DFT results

| compound | space group | system | functional | calculated electronic band gap from the dielectric-dependent range-separated hybrid DD-RSH-CAM [eV] | measured |
|---|---|---|---|---|---|
| B4C | Cm | - | DD-RSH-CAM | 4.02 | B4C (R-3m): band gap 2.09 eV (optical measurements) |
| AgMg2GaSe4 | Pmn21 | - | DD-RSH-CAM | 3.27 | - |
| SbSiTe3 | R-3, rhombohedral | - | DD-RSH-CAM | 0.71 | band gap 0.6 eV (powder, optical absorption edge) |
| α-aluminium oxide | - | - | DD-RSH-CAM | 10.12 | band gap 8.8 eV (α, direct) |
| InGaO3 II | - | - | DD-RSH-CAM | 4.69 | InGaO3 (β-Ga2O3 type, C2/m): band gap 3.3 eV (approximate) |
| MgBe2Se3 | Cc, monoclinic | - | DD-RSH-CAM | 4.11 | - |
| Ba2Zn(PO4)2 | C2/m, monoclinic | - | DD-RSH-CAM | 8.09 | - |
| CdSnF6 | R-3, rhombohedral | - | DD-RSH-CAM | 10.22 | - |
| Ga2TeSe2 | I4_1md, tetragonal | - | DD-RSH-CAM | 2.79 | - |
| ordered Ga0.5Al0.5N | P3m1, trigonal | atoms: as cut | DD-RSH-CAM | 4.92 | - |
| zircon lutetium orthovanadate | - | against: water | DD-RSH-CAM | 5.99 | band gap 3.76 eV (optical absorption) |
| Ba3Sc2O6 | I4/mmm, tetragonal | - | DD-RSH-CAM | 4.70 | - |